Simulation summary

GGA-PBEsol predicts that inverse Heusler CoGeMn$_2$ (remark: doubtful) has an a-axis length of 5.648 angstrom, a mass per unit volume of 8.900 g/cc, an average nearest-neighbour interatomic distance of 2.446 angstrom, a shortest center-to-vertex distance in the Co coordination polyhedron of 2.446 angstrom and a maximum distance from Co to its first-shell neighbors of 2.446 angstrom. Experimentally, it has a = 5.8 Å (polycrystal, powder XRD).
GGA-PBEsol predicts that La6C2InSb (Fm-3m) has a VRH Poisson's ratio of 0.239, a longitudinal wave velocity of the polycrystalline aggregate of 4.224 km s⁻¹, a transverse sound velocity v$_t$ of the polycrystalline aggregate of 2.474 km s⁻¹ and a Debye temperature from elastic wave velocities of 271.6 K.
GGA-PBEsol predicts that sodium iron trifluoride (Cmcm) (+1% [010] uniaxial strain) has a V/N of 11.5 Å3/atom. Experiment gives unstrained NaFeF3 (Cmcm) a volume of 11.95 Å³/atom (300 K, diffraction).
r²SCAN predicts that NiSiZr$_2$ (Pmma) has a calculated VBM–CBM gap of 0.00 eV.
PET-OMat-S (machine-learned potential) predicts that Ba$_4$Sb$_5$Sn$_2$ (P2/m) has a polycrystalline shear modulus in the Voigt-Reuss-Hill approximation of 13.03 GPa, a Hill Young's modulus E$_H$ of 34.42 GPa, a VRH Poisson's ratio of 0.320, a longitudinal wave velocity of the polycrystalline aggregate of 2.930 km s⁻¹, a transverse sound velocity v$_t$ of the polycrystalline aggregate of 1.507 km s⁻¹ and a Debye temperature from elastic wave velocities of 151.2 K.
r²SCAN predicts that CoPt3Ni4 (Imm2) (+2% biaxial strain in the (100) plane) has a net spin moment of 0.81 μ_B/atom.
v2-sregTM predicts that Au4In3Sb (P2/c) has a calculated VBM–CBM gap of 0.00 eV.
LDA gives Mg8SeTe7 (Pmm2) (+4.5% uniaxial strain along [010]) an average electron effective mass of 0.15 m_0.